Within PET-OMat-S+D3(BJ) (machine-learned potential), gamma-P3N5 in Imm2 (-3.6% biaxial strain in the (001) plane) is found to have a volume per atom of 9 Å³/atom. As measured, unstrained P3N5 (Imm2) has a volume of 9.25 Å³/atom (diffraction).

Within r2SCAN, CsO$_{3}$Cl in Pnma, orthorhombic is found to have a cell length a of 14.02 Å, a lattice constant b of 6.016 Å, a unit-cell edge length c of 5.194 Å, a density of 3.281 g/cm³, a mean nearest-neighbour distance of 1.820 Å and a minimum first-shell distance around Cs of 3.142 Å. Experimentally, CsO3Cl (hexagonal, R3m) has a density of 3.57 g/cm³ (298 K).

Fe$_{2}$Pt$_{3}$Ni$_{3}$ intermetallic in P$\bar{4}$m2, tetragonal was studied in vdW-DF-cx, where its magnetic moment equals 1.2 μB/atom.

Within PBEsol, K$_{2}$MgHfO$_{4}$ (potassium magnesium hafnium oxide) in C2/m, monoclinic (+2% strain applied along the [001] axis) is found to have a largest K–ligand distance in the first coordination shell of 2.717 Å and an avg. transverse strain ε$_{T}$ of -0.409 %.

Zr$_{3}$TiSe$_{8}$ (zirconium titanium selenide) in Amm2, orthorhombic was studied in PBE, where its lowest optical phonon frequency at Γ (imaginary shown as negative) equals -60.75 1/cm.

Within SevenNet-l3i5 (machine-learned potential), KLaZr$_{2}$O$_{6}$ (potassium lanthanum zirconium oxide) in I$\bar{4}$2m, tetragonal (remark: without LO-TO splitting) is found to have a top zone-centre optical mode of 765 1/cm.

Within RPBE, FeCo$_{2}$Pt$_{2}$ intermetallic in I4/mmm, tetragonal (constrained to the FeCo$_{2}$Ni$_{2}$ lattice) is found to have a computed E$_{gap}$ of 0.0 eV.

La$_{5}$Sn$_{3}$ intermetallic in P6$_{3}$/mcm, hexagonal was studied in PBEsol, where its mean density of states in a window of roughly ±0.4 eV centred on E$_{F}$ equals 1.100 states/eV per atom.

Within PBE, rhombohedral perovskite lanthanum aluminate (ε = +2.4% along [1$\bar{1}$00], all other strain components zero) is found to have an energy relative to the unstrained structure of 6.599 meV/atom and an axial stress under uniaxial loading (tensile positive) of 7.757 GPa.

Within PBEsol, CrTaC$_{2}$ (chromium tantalum carbide) in P4/mmm, tetragonal is found to have a volume per atom of 10 Å³/atom.

Cs4GaVAs4 in I222 was studied in PBEsol, where its ΔE$_{f}$ equals -0.5 eV per atom.

SnBi$_{4}$Te$_{7}$ (tin bismuth telluride) in P$\bar{3}$m1, trigonal (ε$_{biax}$ = +1.2% in the (0001) plane) was studied in HSE06@PBE (remark: doubtful: the step to a band edge, which was taken from another method's bands, may not hold here), where its computed minimum vertical band gap equals 0.477 eV.

Within r2SCAN, WTaIrPt intermetallic in Pmm2, orthorhombic (pressurized to 12 GPa) is found to have a largest Ta–ligand distance in the first coordination shell of 2.826 Å and a volumetric change of -3.526 %.

Within PW91+U, KEuHfWO6 in F-43m is found to have a largest on-site spin moment of 6.736 Bohr magnetons.

B2 MgSc in Pm$\bar{3}$m, cubic (-0.8% strain applied along the [110] axis) was studied in PET-MAD-S 1.6 (machine-learned potential), where its energy relative to the unstrained structure equals 0.360 meV/atom and its axial stress under uniaxial loading (tensile positive) equals -0.619 GPa.

Within PBE, Ba$_{2}$As$_{2}$O$_{5}$ in P2$_{1}$/c, monoclinic is found to have a density of 5.039 g/cm³, a mean nearest-neighbour distance of 1.997 Å, a cell length a of 6.968 Å, a lattice constant b of 7.438 Å, a unit-cell edge length c of 6.415 Å and an angle β between the conventional lattice vectors a and c of 90.03 °.

Within PBE, Fe6TeSe5 in R3 is found to have a cell length a of 6.397 Å, a unit-cell edge length c of 18.07 Å, a density of 6.670 g/cm³, a mean nearest-neighbour distance of 2.477 Å, a minimum first-shell distance around Te of 2.871 Å and a largest Te–ligand distance in the first coordination shell of 2.872 Å.

MnCdC$_{2}$O$_{6}$ in R$\bar{3}$, rhombohedral was studied in HSE03, where its largest on-site spin moment equals 4.275 Bohr magnetons.

Within MACE-MPA-0 (machine-learned potential), CsRbMg2Cl6 in P-6m2 (-3% biaxial strain in the (0001) plane) is found to have an energy relative to the unstrained structure of 5.869 meV/atom and an avg. in-plane stress (+ = tension) of -1.220 GPa.

Within r2SCAN, Zr$_{3}$SiO$_{8}$ in P$\bar{4}$3m, cubic (+2.4% strain applied along the [110] axis) is found to have a computed minimum vertical band gap of 4.228 eV.

A sheet of TaMoS2Se2 (+0.5% biaxial strain in its plane) was studied in PBEsol, where its mean density of states in a window of roughly ±0.2 eV centred on E$_{F}$ equals 0.403 states/eV per atom, its energy relative to the unstrained structure equals 0.595 meV/atom and its mean in-plane stress (σ$_{xx}$ + σ$_{yy}$)/2 (negative in compression) equals 0.712 N/m.

VNb$_{2}$TaO$_{8}$ (vanadium niobium tantalum oxide) in Cmm2, orthorhombic was studied in HSE06, where its largest on-site spin moment equals 2.466 Bohr magnetons.

Within LAK, HfTaC$_{2}$ (hafnium tantalum carbide) in P2/m, monoclinic (remark: doubtful: it includes the strain energy of another functional's geometry) is found to have a ΔE$_{f}$ of -0.9 eV per atom.

Within PBE, PdCrO2 in R-3m (+3.6% shear strain between [0001] and [1-100]) (remark: not the ground state) is found to have an average electron speed at the Fermi level of 2.965 10⁵ m/s, a largest on-site spin moment of 2.753 Bohr magnetons, an energy relative to the unstrained structure of 2.052 meV/atom and a shearing stress (τ) of 1.577 GPa. When PdCrO2 (R-3m) is measured, the ordered moment is 2.2 μB (for Cr, at 2 K, by neutron diffraction, on a single crystal).

Gd$_{2}$CoAl$_{3}$ intermetallic in P6$_{3}$/mmc, hexagonal was studied in PBE+U, where its largest on-site spin moment equals 7.010 Bohr magnetons.

PtNi$_{5}$ intermetallic in C2/m, monoclinic was studied in PBE+rVV10L, where its total DOS at the Fermi energy equals 1.673 states/eV per atom, its spin polarization ratio near the Fermi energy equals -79.74 % and its largest on-site spin moment equals 0.698 Bohr magnetons.

Sb2TiAlO6 in Pmm2, no. 25 (at 7.5 GPa) was studied in PBEsol, where its cell length a equals 3.690 Å, its lattice constant b equals 7.405 Å, its unit-cell edge length c equals 4.110 Å, its density equals 6.127 g/cm³, its mean nearest-neighbour distance equals 1.899 Å and its minimum first-shell distance around Al equals 1.776 Å.

Within LDA, zinc blende ZnS in F-43m (-1% biaxial strain in the (001) plane) is found to have an energy relative to the unstrained structure of 1.335 meV/atom and an avg. in-plane stress (+ = tension) of -1.051 GPa.

Al$_{2}$TaBiO$_{8}$ (aluminum tantalum bismuth oxide) in P2, monoclinic was studied in r2SCAN+rVV10 (remark: doubtful), where its hole effective mass (harmonic mean over directions) equals 2.172 m_e.

CoVSi$_{2}$ (cobalt vanadium silicide) in P2$_{1}$, monoclinic was studied in MACE-MPA-0 (machine-learned potential), where its G$_{H}$ equals 89.87 GPa and its Hill-averaged Young's modulus equals 232.8 GPa.

Within PBE, ScGa$_{2}$BP$_{4}$ in Pm, monoclinic (remark: doubtful) is found to have an electron effective mass of 0.48 m_e.

ScGeSbSe$_{4}$ in Cmme, orthorhombic was studied in PET-OMat-S (machine-learned potential), where its lowest optical phonon frequency at Γ (imaginary shown as negative) equals -136.9 1/cm.